Calculated properties

HSEsol predicts that Ti<sub>3</sub>Te<sub>4</sub> (space group P6<sub>3</sub>/m) has a volume of 25.1 Å³ per atom. HSE predicts that CuFeCl<sub>3</sub>Br (space group P1) has a volume of 29.8 Å³ per atom. PET-OMat-S (machine-learned potential) gives Ni<sub>2</sub>AuCuSn<sub>4</sub> (space group P-3m1) a volume of 19.2 Å³ per atom. r²SCAN predicts that B2 PdAl has a volume of 14.2 Å³ per atom. GGA-PBEsol gives Ge<sub>2</sub>Si<sub>11</sub>C (space group Imm2) (under 3 GPa pressure) a volume of 18.2 Å³ per atom. HISS gives V<sub>3</sub>C (space group Pnma) a volume of 10.5 Å³ per atom. r²SCAN gives Cu<sub>5</sub>Fe (space group Cmmm) (remark: doubtful: two programs disagree under PBEsol) a volume of 11.7 Å³ per atom. In experiments on unstrained AuAl2 (Fm-3m), the volume is 18.00 Å³/atom (diffraction). BEEF-vdW predicts that purple plague (AuAl<sub>2</sub>) (space group Fm-3m) ((111) in-plane biaxial strain of -1%) has a volume of 18.6 Å³ per atom. PET-OMat-S (machine-learned potential) predicts that La<sub>3</sub>Cu (space group P4/mmm) has a volume of 30.3 Å³ per atom. GGA-PBEsol predicts that TiMnCo<sub>6</sub> (space group P4/mmm) has a volume of 10.5 Å³ per atom. GGA-PBEsol predicts that ZnNi<sub>5</sub> (space group Cmmm) has a volume of 10.7 Å³ per atom. r²SCAN gives Ca<sub>2</sub>ReO<sub>4</sub> (space group I4/mmm) a volume of 12.9 Å³ per atom. GGA-PBEsol predicts that MgZn<sub>2</sub>Te<sub>3</sub> (space group Imm2) has a volume of 29.7 Å³ per atom. r²SCAN gives SnZn<sub>3</sub>Se<sub>4</sub> (space group I4/mmm) a volume of 20.8 Å³ per atom. HISS predicts that CoFe<sub>7</sub> (space group Fm-3m) has a volume of 13.0 Å³ per atom. GGA-PBEsol gives Ga<sub>6</sub>S<sub>2</sub>OSe<sub>6</sub> (space group Imm2) a volume of 23.1 Å³ per atom. PET-OMat-S (machine-learned potential) gives BaCaPb<sub>4</sub> (space group Pnma) ((010) in-plane biaxial strain of +3%) a volume of 36.0 Å³ per atom. GGA-PBEsol predicts that Na<sub>3</sub>Ag<sub>3</sub>As<sub>2</sub> (space group R-3m) (+1.2% [1-100] uniaxial strain) has a volume of 22.7 Å³ per atom. Experimentally, unstrained CeSi (Pnma) has a volume of 24.42 Å³/atom (diffraction). GGA-PBEsol gives CeSi (space group Pnma) (+0.8% [010] uniaxial strain) a volume of 22.3 Å³ per atom. r²SCAN gives Ru2As3Bi (space group Pm) a volume of 18.7 Å³ per atom. rev-vdW-DF2 predicts that NbSSe (space group P3m1) has a volume of 20.5 Å³ per atom. SevenNet-0 (machine-learned potential) predicts that YSc2InAs (space group P4/mmm) has a volume of 27.5 Å³ per atom. SCAN+rVV10 predicts that SrCaSn<sub>2</sub>O<sub>6</sub> (space group P4/mmm) has a volume of 13.1 Å³ per atom. GGA-PBEsol gives NiIn<sub>2</sub>O<sub>4</sub> (space group Imma) a volume of 12.4 Å³ per atom. SevenNet-l3i5 (machine-learned potential) predicts that Ba<sub>2</sub>SrSn<sub>2</sub>O<sub>7</sub> (space group I4/mmm) (under 15 GPa pressure) has a volume of 14.2 Å³ per atom. MACE-MPA-0 (machine-learned potential) predicts that Fe<sub>3</sub>Sn<sub>2</sub> (space group R-3m) has a volume of 16.3 Å³ per atom. r²SCAN+D3(BJ)-ATM gives Hf<sub>5</sub>C<sub>4</sub>N (space group Immm) a volume of 12.3 Å³ per atom. r²SCAN gives Na<sub>3</sub>Mn<sub>2</sub>BiO<sub>6</sub> (space group C2) ((001) in-plane biaxial strain of +1.5%) a volume of 12.5 Å³ per atom. PET-OMat-S (machine-learned potential) predicts that Fe<sub>5</sub>Pt<sub>4</sub>Ni (space group P4/mmm) (+0.75% [001] uniaxial strain) has a volume of 12.9 Å³ per atom. r²SCAN predicts that Hf5Al3 (space group I4/mcm) (remark: doubtful) has a volume of 19.7 Å³ per atom. r²SCAN gives Y4BiSb3 (space group Cmmm) a volume of 30.4 Å³ per atom. HSE06+D3 predicts that PS<sub>2</sub> (space group C2/m) has a volume of 21.4 Å³ per atom.